| formula | symmetry | system | method | result | experiment |
|---|---|---|---|---|---|
| BiSe2 | No. 12 | (001) biaxial strain, ε = +1.5% | r²SCAN+D3(BJ) | a 16.99 Å; b lattice parameter 4.224 Å; unit-cell edge length c 12.07 Å; ρ 7.163 g/cm^3; average nearest-neighbour interatomic distance 2.606 Å; minimum first-shell distance around Se 2.361 Å | - |
| Zr2Al3 | Fdd2 | -2% biaxial strain in the (001) plane | r2SCAN | a 9.393 Å; b lattice parameter 13.66 Å; unit-cell edge length c 5.633 Å; ρ 4.840 g/cm^3; average nearest-neighbour interatomic distance 2.702 Å; minimum first-shell distance around Al 2.609 Å | Zr2Al3 (Fdd2): a = 9.601, b = 13.906, c = 5.574 Å (on the paper's own axes); unstrained Zr2Al3 (Fdd2): density = 4.7 g/cm³ (X-ray density) |